RhPtGe in F-43m, No. 216 by PET-OMat-S (machine-learned potential) → formation energy -0.46 eV per atom
Ga3Bi in P63/mmc by OFR2 (remark: doubtful: it includes the strain energy of another functional's geometry) → formation energy 0.16 eV per atom
Pd3In in P6_3/mmc, No. 194 by MACE-MPA-0 (machine-learned potential) → formation energy -0.45 eV per atom; vs observed: Pd3In (I4/mmm): formation enthalpy -212.6 kJ/mol (powder, 320 K, liquid-tin solution calorimetry)
Ga5Al2Sb7 in I-4m2, No. 119 by hybrid DFT (HSE06) → formation energy -0.26 eV per atom
BaPb2C2O6F2 in R-3m, No. 166 by BEEF-vdW (remark: doubtful: it includes the strain energy of another functional's geometry) → formation energy -2.05 eV per atom
Nb3Ir5 in Amm2 by DFT (r2SCAN) → formation energy -0.58 eV per atom
LaZnNiGe2 in I-4m2, No. 119 by DFT (r2SCAN) → formation energy -0.64 eV per atom
Ni5Al3 in Pbam, No. 55 by r2SCAN+rVV10 → formation energy -0.55 eV per atom